Compound & Symmetry & Case & Functional & Remark & Result & observed \\
\hline
C7H9N & Fdd2 & at 1 GPa & DD-r²SCANH & - & calculated band gap Eg 6.97 eV & - \\
H8Co3P2O12 & P21/c & - & r2SCAN & without LO-TO splitting & top zone-centre optical mode 3460 cm^-1 & - \\
In3Y3RhCuZn & P-62c & - & r2SCAN & - & density 7.279 g cm⁻³; average nearest-neighbor distance ⟨dNN⟩ 2.850 Å; lattice constant a 7.448 Å; unit-cell parameter c 8.007 Å; average distance from the In site to its 12 nearest neighbors 3.116 Å & - \\
BaHfSb2O8 & C2/m & -0.75% biaxial strain in the (001) plane & LDA & - & me* 0.45 m0 & - \\
Ta3CrW2C3 & P3m1, no. 156 & - & r2SCAN & - & ΔEf -0.35 eV atom⁻¹ & - \\
ScGaO3 & R-3c, no. 167 & - & r2SCAN & - & V/N 10.3 Å^3/atom & - \\
GeSi5C6 & P-4m2, no. 115 & - & GFN1-xTB (tight binding) & - & bulk modulus K 198 GPa & - \\
RhPtNiGa & F-43m & +0.75% biaxial strain in the (110) plane & HSE06 & - & density of electronic states g(E) within roughly 0.2 eV on either side of the Fermi level 0.373 states/eV per atom; spin polarization near the Fermi level -68.50 %; largest on-site spin moment 1.156 μB & - \\
2H-TaSe2 & P63/mmc, no. 194 & +2.4% uniaxial strain along [1-100], other dimensions held & rev-vdW-DF2 & - & calculated band gap Eg 0.00 eV & unstrained TaSe2 (P63/mmc): band gap 0 eV (a metal, no gap) \\
LiMnAs & P4/nmm, no. 129 & - & PBEsol+DMFT & not the ground state & highest long-lived on-site d-electron moment in the paramagnetic (PM) phase 3.030 μB; maximum equal-time d-shell moment 3.294 μB & - \\
V4W & I4/m, no. 87 & - & PET-OMat-S (machine-learned potential) & - & polycrystalline shear modulus in the Voigt-Reuss-Hill approximation 29.40 GPa; polycrystalline Young's modulus (Hill) 83.82 GPa; C11 237.3 GPa; C12 176.5 GPa; C13 148.9 GPa; C33 269.2 GPa & - \\
Ti2NbMo3 & R-3m & - & HSE06 & - & ΔEf 0.03 eV atom⁻¹ & - \\